{"formula": "zinc-blende MgSe", "sg": "F-43m", "xc": "PET-OMat-S (machine-learned potential)", "longitudinal speed of sound in a polycrystal [km/s]": 4.556, "transverse speed of sound in a polycrystal [km/s]": 2.208, "elastic Debye temperature [K]": 246.3}
{"formula": "cubic GeSe", "xc": "PBEsol", "longitudinal speed of sound in a polycrystal [km/s]": 4.706, "transverse speed of sound in a polycrystal [km/s]": 2.819, "elastic Debye temperature [K]": 329.7}
{"formula": "cubic gold arsenide (Au3As)", "sg": "#221", "xc": "PET-OMAD-S (machine-learned potential)", "longitudinal speed of sound in a polycrystal [km/s]": 2.941, "transverse speed of sound in a polycrystal [km/s]": 0.628, "elastic Debye temperature [K]": 82.46}
{"formula": "rock-salt SnSe", "xc": "LDA", "longitudinal speed of sound in a polycrystal [km/s]": 4.103, "transverse speed of sound in a polycrystal [km/s]": 2.336, "elastic Debye temperature [K]": 259.9, "experiment": "SnSe (Pnma): transverse speed of sound = 1250 m/s (ultrasonic pulse echo); SnSe (orthorhombic distorted rock salt, Pnma): Debye temperature = 188 K (300 K); SnSe (α, Pnma): longitudinal speed of sound = 2717 m/s"}
{"formula": "Rh", "xc": "GFN1-xTB (tight binding)", "longitudinal speed of sound in a polycrystal [km/s]": 5.037, "transverse speed of sound in a polycrystal [km/s]": 2.646, "elastic Debye temperature [K]": 363.4, "experiment": "longitudinal speed of sound = 6190 m/s, transverse speed of sound = 3470 m/s, Debye temperature = 480 K (fcc)"}
{"formula": "CsCl-type GaIr", "xc": "r2SCAN", "remark": "doubtful: differences from other cells or methods may come from unequal k-meshes, smearings or other settings", "longitudinal speed of sound in a polycrystal [km/s]": 4.466, "transverse speed of sound in a polycrystal [km/s]": 1.826, "elastic Debye temperature [K]": 255.9}
{"formula": "NbN", "sg": "P63mc", "xc": "PBE", "longitudinal speed of sound in a polycrystal [km/s]": 6.575, "transverse speed of sound in a polycrystal [km/s]": 2.681, "elastic Debye temperature [K]": 381.9, "experiment": "NbN (hexagonal epsilon-NbN, P63/mmc): longitudinal speed of sound = 8.77 km/s (ceramic, 300 K, ultrasonic interferometry), transverse speed of sound = 4.91 km/s (ceramic, 300 K, ultrasonic interferometry); NbN (phase not stated): Debye temperature = 309 K"}
{"formula": "half-Heusler BiFeNb", "sg": "#216", "xc": "PET-OMat-S (machine-learned potential)", "longitudinal speed of sound in a polycrystal [km/s]": 4.897, "transverse speed of sound in a polycrystal [km/s]": 2.512, "elastic Debye temperature [K]": 314.8}
{"formula": "rock-salt HfN", "sg": "#225", "xc": "SevenNet-0 (machine-learned potential)", "longitudinal speed of sound in a polycrystal [km/s]": 5.438, "transverse speed of sound in a polycrystal [km/s]": 2.610, "elastic Debye temperature [K]": 385.1, "experiment": "Debye temperature = 291 K (NaCl type, 298 K, diffraction, X-ray Debye-Waller factors)"}
{"formula": "zinc-blende SiGe", "sg": "F-43m", "xc": "LDA", "longitudinal speed of sound in a polycrystal [km/s]": 6.453, "transverse speed of sound in a polycrystal [km/s]": 3.922, "elastic Debye temperature [K]": 470.7}
{"formula": "rock-salt LaP", "sg": "#225", "xc": "PET-MAD-S 1.6 (machine-learned potential)", "longitudinal speed of sound in a polycrystal [km/s]": 5.261, "transverse speed of sound in a polycrystal [km/s]": 3.066, "elastic Debye temperature [K]": 336.1}
{"formula": "cubic MoSTe", "sg": "#216", "xc": "CHGNet 0.3.0 (machine-learned potential)", "longitudinal speed of sound in a polycrystal [km/s]": 2.041, "transverse speed of sound in a polycrystal [km/s]": 0.712, "elastic Debye temperature [K]": 85.47}
{"formula": "tetragonal ordered In0.25Ga0.75Sb", "sg": "#115", "xc": "PBEsol", "remark": "doubtful: the k-mesh, or the interpolation on it, may be too coarse", "longitudinal speed of sound in a polycrystal [km/s]": 3.718, "transverse speed of sound in a polycrystal [km/s]": 1.949, "elastic Debye temperature [K]": 208.7}
{"formula": "Ag", "sg": "Fm-3m", "xc": "GFN1-xTB (tight binding)", "longitudinal speed of sound in a polycrystal [km/s]": 3.911, "transverse speed of sound in a polycrystal [km/s]": 1.581, "elastic Debye temperature [K]": 200.1, "experiment": "longitudinal speed of sound = 3.83 km/s, transverse speed of sound = 1.6 km/s (0.99 fine), Debye temperature = 216 K (single crystal, from elastic constants, from literature single-crystal elastic constants)"}
{"formula": "BaTaO3", "sg": "Pm-3m", "xc": "LDA", "longitudinal speed of sound in a polycrystal [km/s]": 6.196, "transverse speed of sound in a polycrystal [km/s]": 3.397, "elastic Debye temperature [K]": 476.5}
{"formula": "vacancy-ordered double perovskite HfRb2Cl6", "sg": "#225", "xc": "PET-OMat-S+D3(BJ) (machine-learned potential)", "longitudinal speed of sound in a polycrystal [km/s]": 2.463, "transverse speed of sound in a polycrystal [km/s]": 1.312, "elastic Debye temperature [K]": 142.2}